Simulation summary

With r²SCAN, we obtain for NiRuIn2 (No. 123) a G of 63.8 GPa, a modulus of elasticity of 169 GPa, a Poisson's ratio σ of 0.32, a calculated density of 10.2 g/cm3, a B of 160 GPa and a universal anisotropy index (5G_V/GR + KV/KR − 6) of 1.4.

With r²SCAN, we obtain for TaVGa (No. 74) a G of 111 GPa, a modulus of elasticity of 276 GPa, a Poisson's ratio σ of 0.24, a calculated density of 11 g/cm3, a B of 177 GPa and a universal anisotropy index (5G_V/GR + KV/KR − 6) of 0.23.

Calculations on CrTiSe4 (No. 10) with r²SCAN+rVV10 yield a G of 15.7 GPa, a modulus of elasticity of 41.1 GPa, a Poisson's ratio σ of 0.31, a calculated density of 5.29 g/cm3, a B of 31.4 GPa and a universal anisotropy index (5G_V/GR + KV/KR − 6) of 4.8.

Calculations on SrCa2Mg9 (No. 166) with r²SCAN yield a G of 22.0 GPa, a modulus of elasticity of 53.6 GPa, a Poisson's ratio σ of 0.22, a calculated density of 1.91 g/cm3, a B of 31.7 GPa and a universal anisotropy index (5G_V/GR + KV/KR − 6) of 0.18.

With r²SCAN, we obtain for LaYRhZn (F-43m) a G of 22.9 GPa, a modulus of elasticity of 62.5 GPa, a Poisson's ratio σ of 0.37, a calculated density of 7.19 g/cm3, a B of 78.0 GPa and a universal anisotropy index (5G_V/GR + KV/KR − 6) of 0.17.

With r²SCAN, we obtain for NiZn4 (No. 87) a G of 49.9 GPa, a modulus of elasticity of 132 GPa, a Poisson's ratio σ of 0.32, a calculated density of 8.28 g/cm3, a B of 124 GPa and a universal anisotropy index (5G_V/GR + KV/KR − 6) of 1.9.

With r²SCAN, we obtain for CaTaGe (P4/nmm) a G of 43.0 GPa, a modulus of elasticity of 107 GPa, a Poisson's ratio σ of 0.24, a calculated density of 7.40 g/cm3, a B of 67.1 GPa and a universal anisotropy index (5G_V/GR + KV/KR − 6) of 1.8.

With r²SCAN, we obtain for HfTiInN (No. 164) a G of 100 GPa, a modulus of elasticity of 246 GPa, a Poisson's ratio σ of 0.23, a calculated density of 9.46 g/cm3, a B of 151 GPa and a universal anisotropy index (5G_V/GR + KV/KR − 6) of 0.02.

With r²SCAN, we obtain for TaPd8 (No. 139) a G of 67.4 GPa, a modulus of elasticity of 182 GPa, a Poisson's ratio σ of 0.35, a calculated density of 12.7 g/cm3, a B of 199 GPa and a universal anisotropy index (5G_V/GR + KV/KR − 6) of 1.2.

Calculations on yavapaiite (potassium iron(III) sulfate) with r²SCAN+U yield a G of 24.7 GPa, a modulus of elasticity of 61.0 GPa, a Poisson's ratio σ of 0.23, a calculated density of 2.88 g/cm3, a B of 31.0 GPa and a universal anisotropy index (5G_V/GR + KV/KR − 6) of 1.4. Experiment gives it a density of 2.891 g/cm³ (yavapaiite, calculated from the cell, X-ray cell).

Calculations on Y(HSO4)3·H2O (No. 2) with r²SCAN yield a G of 20.0 GPa, a modulus of elasticity of 47.7 GPa, a Poisson's ratio σ of 0.19, a calculated density of 2.68 g/cm3, a B of 20.9 GPa and a universal anisotropy index (5G_V/GR + KV/KR − 6) of 1.6.

Calculations on Fe2SeS (No. 99) with r²SCAN+rVV10 yield a G of 20.6 GPa, a modulus of elasticity of 50.5 GPa, a Poisson's ratio σ of 0.23, a calculated density of 4.71 g/cm3, a B of 25.5 GPa and a universal anisotropy index (5G_V/GR + KV/KR − 6) of 2.2.

With r²SCAN, we obtain for Ba2ZnIrO6 (No. 225) a G of 63.1 GPa, a modulus of elasticity of 165 GPa, a Poisson's ratio σ of 0.30, a calculated density of 7.86 g/cm3, a B of 140 GPa and a universal anisotropy index (5G_V/GR + KV/KR − 6) of 0.63.

With r²SCAN+rVV10, we obtain for Sc5GeTe5 (No. 12) a G of 40.3 GPa, a modulus of elasticity of 98.7 GPa, a Poisson's ratio σ of 0.23, a calculated density of 5.39 g/cm3, a B of 59.9 GPa and a universal anisotropy index (5G_V/GR + KV/KR − 6) of 0.56.

With r²SCAN, we obtain for ScNi2Si3 (I4/mmm) a G of 83.4 GPa, a modulus of elasticity of 211 GPa, a Poisson's ratio σ of 0.27, a calculated density of 4.87 g/cm3, a B of 149 GPa and a universal anisotropy index (5G_V/GR + KV/KR − 6) of 0.22.

Calculations on HfN (hafnium mononitride) (No. 194) with r²SCAN yield a G of 171 GPa, a modulus of elasticity of 426 GPa, a Poisson's ratio σ of 0.24, a calculated density of 13.8 g/cm3, a B of 278 GPa and a universal anisotropy index (5G_V/GR + KV/KR − 6) of 0.30. As measured, HfN (Fm-3m) has a Young's modulus of 420 GPa (ceramic, 298 K, 5% porosity). As measured, HfN (NaCl type, Fm-3m) has a density of 13.8 g/cm³ (X-ray density). As measured, HfN (cubic, Fm-3m) has a shear modulus of 202 GPa and a Poisson's ratio of 0.25. As measured, HfN (rock salt, Fm-3m) has a bulk modulus of 306 GPa.

With r²SCAN+rVV10, we obtain for (NH4)2Mo4O13 (P-1) a G of 16.3 GPa, a modulus of elasticity of 42.4 GPa, a Poisson's ratio σ of 0.30, a calculated density of 3.61 g/cm3, a B of 33.5 GPa and a universal anisotropy index (5G_V/GR + KV/KR − 6) of 1.4.

With r²SCAN, we obtain for Mo2C (dimolybdenum carbide) (No. 166) a G of 115 GPa, a modulus of elasticity of 305 GPa, a Poisson's ratio σ of 0.32, a calculated density of 9.13 g/cm3, a B of 287 GPa and a universal anisotropy index (5G_V/GR + KV/KR − 6) of 0.58. In the lab, Mo2C (Pbcn) shows a shear modulus of 139 GPa (ultrasonic pulse-echo), a Poisson's ratio of 0.264 (ultrasonic pulse-echo) and a bulk modulus of 307 GPa (by high-pressure x-ray diffraction). In the lab, Mo2C (hexagonal close-packed, P63/mmc) shows a density of 9.18 g/cm³. In the lab, Mo2C (β, hexagonal, P63/mmc) shows a Young's modulus of 540 GPa.

Calculations on Ag3Se2 (P-421m) with r²SCAN yield a G of 10.5 GPa, a modulus of elasticity of 29.9 GPa, a Poisson's ratio σ of 0.42, a calculated density of 6.94 g/cm3, a B of 59.1 GPa and a universal anisotropy index (5G_V/GR + KV/KR − 6) of 0.25.

Calculations on Zr6As2N (No. 12) with r²SCAN yield a G of 73.1 GPa, a modulus of elasticity of 187 GPa, a Poisson's ratio σ of 0.28, a calculated density of 7.05 g/cm3, a B of 141 GPa and a universal anisotropy index (5G_V/GR + KV/KR − 6) of 0.27.

Calculations on ScPtSi3 (No. 10) with r²SCAN yield a G of 61.6 GPa, a modulus of elasticity of 160 GPa, a Poisson's ratio σ of 0.30, a calculated density of 6.39 g/cm3, a B of 125 GPa and a universal anisotropy index (5G_V/GR + KV/KR − 6) of 0.48.

With r²SCAN, we obtain for YHfCu4 (P4/mmm) a G of 42.7 GPa, a modulus of elasticity of 114 GPa, a Poisson's ratio σ of 0.33, a calculated density of 8.97 g/cm3, a B of 113 GPa and a universal anisotropy index (5G_V/GR + KV/KR − 6) of 1.3.

With r²SCAN, we obtain for Ca3Pd2Pt7 (No. 166) a G of 63.9 GPa, a modulus of elasticity of 169 GPa, a Poisson's ratio σ of 0.32, a calculated density of 12.8 g/cm3, a B of 156 GPa and a universal anisotropy index (5G_V/GR + KV/KR − 6) of 0.36.

With r²SCAN, we obtain for Mg2Ti2Rh3 (R-3m) a G of 49.1 GPa, a modulus of elasticity of 129 GPa, a Poisson's ratio σ of 0.31, a calculated density of 6.47 g/cm3, a B of 112 GPa and a universal anisotropy index (5G_V/GR + KV/KR − 6) of 0.54.

Calculations on C15H9BF2O3 (No. 2) with r²SCAN+rVV10 yield a G of 5.8 GPa, a modulus of elasticity of 15.1 GPa, a Poisson's ratio σ of 0.31, a calculated density of 1.63 g/cm3, a B of 12.2 GPa and a universal anisotropy index (5G_V/GR + KV/KR − 6) of 6.9.

Calculations on Ba3ZrIr2O9 (P63/mmc) with r²SCAN yield a G of 72.7 GPa, a modulus of elasticity of 188 GPa, a Poisson's ratio σ of 0.30, a calculated density of 8.19 g/cm3, a B of 153 GPa and a universal anisotropy index (5G_V/GR + KV/KR − 6) of 0.07.

With r²SCAN+rVV10, we obtain for BaGeP2 (No. 15) a G of 28.9 GPa, a modulus of elasticity of 73.9 GPa, a Poisson's ratio σ of 0.28, a calculated density of 4.39 g/cm3, a B of 54.8 GPa and a universal anisotropy index (5G_V/GR + KV/KR − 6) of 0.27.

With r²SCAN, we obtain for Ta2Zn3Al (No. 194) a G of 111 GPa, a modulus of elasticity of 272 GPa, a Poisson's ratio σ of 0.23, a calculated density of 11 g/cm3, a B of 169 GPa and a universal anisotropy index (5G_V/GR + KV/KR − 6) of 0.03.

Calculations on SrAg2TeSe (No. 156) with r²SCAN+rVV10 yield a G of 11.4 GPa, a modulus of elasticity of 31.7 GPa, a Poisson's ratio σ of 0.40, a calculated density of 6.37 g/cm3, a B of 50.5 GPa and a universal anisotropy index (5G_V/GR + KV/KR − 6) of 2.7.

With r²SCAN, we obtain for BaLaPd2P2 (No. 164) a G of 39.4 GPa, a modulus of elasticity of 103 GPa, a Poisson's ratio σ of 0.30, a calculated density of 6.70 g/cm3, a B of 86.2 GPa and a universal anisotropy index (5G_V/GR + KV/KR − 6) of 0.20.

Calculations on Ti3O (No. 65) with r²SCAN yield a G of 102 GPa, a modulus of elasticity of 251 GPa, a Poisson's ratio σ of 0.23, a calculated density of 4.96 g/cm3, a B of 155 GPa and a universal anisotropy index (5G_V/GR + KV/KR − 6) of 0.28.

With r²SCAN, we obtain for ScTiCo2 (No. 225) a G of 77.6 GPa, a modulus of elasticity of 194 GPa, a Poisson's ratio σ of 0.25, a calculated density of 6.10 g/cm3, a B of 129 GPa and a universal anisotropy index (5G_V/GR + KV/KR − 6) of 0.03.